Simulation summary

Q: What does PBE give for the (110) face of LaSO in Cmce (10.7 Å thick)?
A: The electron affinity is 1.71 eV.

Task: estimate the HSE06@PBE result for the (10-10) face of lutetium trifluoride in P-3m1 (13.4 Å thick).
Answer: computed lowest direct bandgap 9.737 eV

Q: What does PBE+D3 give for the (11-20) face of MgCdZn3Se5 (magnesium cadmium zinc selenide) in R3m (6.1 Å thick)?
A: The surface energy γ is 0.59 J/m².

Q: What does PBE give for neutral H_i in Al2PAs in R3m (28-atom cell, μ_i = μ_i(pure element)) (remark: doubtful: it includes the strain energy of another functional's geometry)?
A: The defect formation energy is 2.00 eV.

Task: estimate the BLYP result for P substituting for O (site 3 of 3) in TiSi2O6 in C2 (1 in 24) (remark: doubtful: it includes the strain energy of another functional's geometry).
Answer: ΔE_sub 5.90 eV

Task: estimate the PBEsol result for a nanosheet of HfVSe4 (hafnium vanadium selenide) in C2/m (2L).
Answer: work function 5.40 eV

In the lab, SnSSe (alloy, P-3m1) shows a band gap of 1.59 eV (nanostructure, diffuse reflectance).
Task: estimate the PBE+D3(BJ) result for a nanosheet of SnSSe in P3m1 (5L).
Answer: computed band-gap energy 0.63 eV

As measured, Fe3Sn (P63/mmc) has an ordered moment of 2.27 μB (D0_19, for Fe, 77 K).
Task: estimate the PBEsol result for Fe3Sn intermetallic in P63/mmc.
Answer: D(E) averaged from about 0.2 eV below to about 0.2 eV above E_F 0.661 states/eV per atom, spin polarization around the Fermi energy -7.67 % and largest local spin magnetic moment μ_spin 2.210 Bohr magnetons

Q: What does PBE give for Al_Cd (12-fold site) in KCd13 intermetallic in Fm-3c (1 of 26 replaced) (remark: doubtful: it includes the strain energy of another functional's geometry)?
A: The ΔE_sub is 0.21 eV.

Task: estimate the HSE06@PBE result for a nanosheet of In2SeS in R3m (4L) (remark: doubtful).
Answer: VBM depth below vacuum 5.66 eV

Task: estimate the PBEsol result for the (11-20) face of NiFe intermetallic in P-6m2 (6.2 Å thick).
Answer: D(E) averaged from about 0.2 eV below to about 0.2 eV above E_F 1.055 states/eV per atom and largest local spin magnetic moment μ_spin 2.915 Bohr magnetons

Q: What does LDA give for the (11-20) face of K4BePAs in R3m (14.2 Å thick)?
A: The computed band-gap energy is 0.36 eV.

Task: estimate the PET-OMat-S+D3(BJ) (machine-learned potential) result for the (11-20) surface of wurtzite GaSb in P63mc (10.8 Å film).
Answer: surface energy γ 0.62 J/m²

Q: What does PBEsol give for Si2CGe in Pmm2?
A: The D(E) averaged from about 0.4 eV below to about 0.4 eV above E_F is 0.136 states/eV per atom.

Q: What does PBEsol give for TaCo2Ag intermetallic in P4/mmm?
A: The D(E) averaged from about 0.4 eV below to about 0.4 eV above E_F is 0.415 states/eV per atom.

Task: estimate the PBEsol result for the (100) face of RuNiSi4 (ruthenium nickel silicide) in C2/m (6.2 Å thick).
Answer: work function 5.08 eV

Q: What does PBEsol give for BeSiP2 in R3m?
A: The lattice parameter a is 3.611 angstrom and the c-axis length is 17.57 angstrom.

Q: What does LDA give for Te_Br in a sheet of Ge2PBr (25% Te doping)?
A: The computed largest E_g near the Fermi energy is 0.535 eV and the computed occupied-unoccupied gap is 0.000 eV.

Measurements on undoped Y2O3 (cubic, Ia-3) find a band gap of 5.6 eV.
Q: What does PBE give for neutral V_Y in yttrium(III) oxide in R-3c (30-atom host supercell)?
A: The computed largest E_g near the Fermi energy is 4.163 eV and the computed occupied-unoccupied gap is 0.000 eV.

Task: estimate the HSE06@PBE result for neutral Zn_i in CdZnS2 (cadmium zinc sulfide) in P3m1 (36-atom host supercell) (remark: doubtful).
Answer: computed largest E_g near the Fermi energy 1.423 eV

Q: What does PET-OMAD-S (machine-learned potential) give for neutral V_Ge in Ru4GeSi3 in R3 (32-atom cell, μ_i = μ_i(pure element))?
A: The defect formation energy is 2.53 eV.

Task: estimate the PBEsol result for Si6C5Ge in Cm.
Answer: lattice parameter a 16.93 angstrom, unit-cell edge length b 3.146 angstrom, c-axis length 5.280 angstrom and β (conventional cell) 90.21 deg

Task: estimate the MACE-MPA-0 (machine-learned potential) result for Sn substituting for Sb in ScGeSbTe4 in R3m (1 in 4) (remark: doubtful: it includes the strain energy of another functional's geometry).
Answer: ΔE_sub -0.64 eV

Q: What does PBE give for the (110) face of MoGeSi in I4mm (6.9 Å thick)?
A: The work function is 4.22 eV.